Calculated properties

[PBE+D3(BJ)] GaCBr, sheet, two layers, turned 180°, Br over Ga: lattice constant a = 3.410 Å, mean distance to the nearest neighbour = 2.073 Å, height between the outermost atoms = 17.12 Å, spacing of the two layers' centres = 10.19 Å
[DFT (PBEsol)] orthorhombic barium metatitanate: lattice constant a = 3.964 Å, lattice constant b = 5.670 Å, lattice constant c = 5.688 Å, density = 6.058 g/cm³, mean distance to the nearest neighbour = 2.076 Å, mean distance from Ba to its 12 nearest neighbours = 2.829 Å [measured: a = 3.99, b = 5.669, c = 5.682 Å (diffraction, on the paper's own axes); BaTiO3 (P4mm): density = 6.04 g/cm³]
[DFT (PBEsol)] orthorhombic aluminum(III) oxide (Al2O3) (#36): lattice constant a = 9.720 Å, lattice constant b = 5.531 Å, lattice constant c = 4.942 Å, density = 2.549 g/cm³, mean distance to the nearest neighbour = 1.730 Å, mean distance from Al to its 4 nearest neighbours = 1.771 Å [measured: Al2O3 (corundum, R-3c): density = 3.99 g/cm³ (ruby)]
[rev-vdW-DF2] CdSiSeTe2, sheet, two layers, turned 180°, Te over Si: lattice constant a = 3.820 Å, mean distance to the nearest neighbour = 2.780 Å, height between the outermost atoms = 17.22 Å, spacing of the two layers' centres = 10.33 Å
[DFT (PBE)] CdHgSeTe (R3m): lattice constant a = 4.553 Å, lattice constant c = 22.28 Å, density = 6.471 g/cm³, mean distance to the nearest neighbour = 2.752 Å, mean distance from Hg to its 4 nearest neighbours = 2.804 Å